Calculated properties

1. monoclinic ordered Sb₂Se₁.₅Te₁.₅(010) surface (C2/m, no. 12), slab thickness = 4.2 Å: rSCAN conduction band minimum below the vacuum level 3.7 eV
2. monoclinic PbSnO₂ (P2₁/m, no. 11), sheet, 1 layer thick: HSE06@PBE conduction band minimum below the vacuum level 1.9 eV
3. monoclinic Ge₂BiSbTe₅(010) surface (Cm, no. 8), slab thickness = 9.3 Å: HSE06 hybrid DFT (remark: doubtful: the k-mesh, or the interpolation on it, may be too coarse) conduction band minimum below the vacuum level 4.6 eV
4. ScYAlN3 (P3m1), (11-20) surface, 4.7 Å film: DFT (PBEsol) conduction band minimum below the vacuum level 2.9 eV
5. alpha-quartz SiO2 (P3221), (0001) surface, 12.7 Å film: r2SCAN+D3(BJ) conduction band minimum below the vacuum level 4.2 eV [experimental value: SiO2 (amorphous): electron affinity = 0.9 eV (300 K, approximate)]
6. rhombohedral BiSbS₃ (R3m, no. 160), sheet, N = 3 layers: r2SCAN+rVV10 (remark: doubtful) conduction band minimum below the vacuum level 5.1 eV
7. Sb2SeTe2 (R3m), sheet, 2 layers: HSE06 hybrid DFT (remark: doubtful) conduction band minimum below the vacuum level 4.9 eV
8. β-InSe, sheet, N = 3 layers: DFT-LDA conduction band minimum below the vacuum level 5.1 eV [experimental value: InSe (layered, R3m): electron affinity = 4.45 eV (few layers)]
9. P, sheet: HSE06 hybrid DFT conduction band minimum below the vacuum level 4.0 eV
10. Hg4S2SeTe (Cm), (010) surface, 6.5 Å film: DFT-LDA conduction band minimum below the vacuum level 4.2 eV
11. Mg3ZnO4 (P3m1), (11-20) surface, 8.2 Å film: DFT (PBE) conduction band minimum below the vacuum level 3.2 eV
12. 2H-SiC(11-20) surface, film thickness: 4.6 Å, termination: H: DFT (PBE) conduction band minimum below the vacuum level 1.8 eV
13. trigonal HfZr₂S₆(11-20) surface (P-3m1, no. 164), slab thickness = 4.7 Å: DFT (PBE) conduction band minimum below the vacuum level 4.8 eV
14. orthorhombic MgSn₃O₄ (Pmm2, no. 25), sheet, N = 2 layers: r2SCAN+D3(BJ) (remark: doubtful) conduction band minimum below the vacuum level 3.7 eV
15. monoclinic ordered WSe₁.₅S₀.₅ (Cm, no. 8), sheet, N = 2 layers: DFT-LDA (remark: doubtful) conduction band minimum below the vacuum level 4.0 eV
16. BiTeI (P3m1), sheet, 1 layer: PBEsol+D3(BJ) (remark: doubtful) conduction band minimum below the vacuum level 4.2 eV
17. monoclinic SnSSe (C2/m, no. 12), sheet, 1 layer thick: PBE+D3(BJ) conduction band minimum below the vacuum level 5.3 eV
18. WSSe (P-3m1), sheet, 2 layers: SCAN conduction band minimum below the vacuum level 4.3 eV
19. orthorhombic InGaAlSb₃(100) surface (Imm2, no. 44), slab thickness = 11.1 Å: HSE06 hybrid DFT conduction band minimum below the vacuum level 3.9 eV
20. ordered HfS₁.₅Se₀.₅, sheet: HSE06 hybrid DFT conduction band minimum below the vacuum level 4.9 eV
21. orthorhombic BiSbSe₂I₂ (Pmc2₁, no. 26), sheet, N = 2 layers: DFT (PBE) conduction band minimum below the vacuum level 4.6 eV
22. diamond cubic Si(110) surface, film thickness: 9.6 Å, termination: H: DFT-LDA conduction band minimum below the vacuum level 3.9 eV
23. tetradymite-type Bi₂Te₂Se (R-3m, no. 166), sheet, N = 3 layers: r2SCAN+D3(BJ) conduction band minimum below the vacuum level 4.6 eV
24. monoclinic HfO₂(010) surface, slab thickness = 5.2 Å: HSE06@PBE conduction band minimum below the vacuum level 1.6 eV [experimental value: HfO2 (phase not stated): electron affinity = 2.7 eV]